Computed values

tetragonal HfO$_2$
functional: DFT-HSE06
calculated bandgap: 6.3 eV
measured: HfO2 (monoclinic, P21/c): band gap = 5.7 eV

rhombohedral Al1 As2 B1 (space group R3m)
functional: HSE03
calculated bandgap: 0.9 eV

tetragonal As1 Cu1 Te2 (space group P$\bar{4}$m2)
functional: DFT-PBE
calculated bandgap: 0.0 eV

Cu3TeS3Cl (space group R3m), +2% biaxial strain in the (0001) plane
functional: B3PW91
calculated bandgap: 1.6 eV

orthorhombic Ag3 Cu3 P1 Sn1 (space group Pmm2)
functional: DFT-PBEsol
calculated bandgap: 0.0 eV

trigonal S3 Te1 V2 (space group P3m1)
functional: HSEsol
calculated bandgap: 0.0 eV

rhombohedral Pb1 Sb2 Si1 (space group R3m)
functional: LAK
calculated bandgap: 0.0 eV

HfNbCN (space group R3m)
functional: TPSS
calculated bandgap: 0.0 eV

Ga3PAs2 (space group Cm), +1% uniaxial strain along [010]
functional: PBE+D3
calculated bandgap: 0.5 eV

CaFCl (space group P4/nmm), -1.5% biaxial strain in the (001) plane
functional: DFT-PBE
calculated bandgap: 5.6 eV

rhombohedral Mg1 O2 Zn1 (space group R$\bar{3}$m), under uniaxial strain of -3% in the [0001] direction, other dimensions fixed
functional: GW (G0W0 from PBE)
calculated bandgap: 4.9 eV
measured: Mg1 O2 Zn1 (alloy, P63mc): band gap = 4.5 eV (film)

SbGaSe2Te (space group R3m)
functional: r2SCAN+D4
remark: doubtful: so small a gap may close between the k-points
calculated bandgap: 0.1 eV

cubic O1 Sn1 (space group F$\bar{4}$3m)
functional: DFT-r2SCAN
calculated bandgap: 0.0 eV
measured: O1 Sn1 (P4/nmm): band gap = 0.7 eV (indirect, approximate)

tetragonal Sn1 Zn1 (space group I$\bar{4}$m2)
functional: optB88-vdW
calculated bandgap: 0.0 eV

BaAg2S2 (space group P-3m1)
functional: DFT-PBEsol
calculated bandgap: 0.8 eV

rhombohedral Pb1 Sn1 Te2 (space group R$\bar{3}$m)
functional: PBEsol0
calculated bandgap: 1.2 eV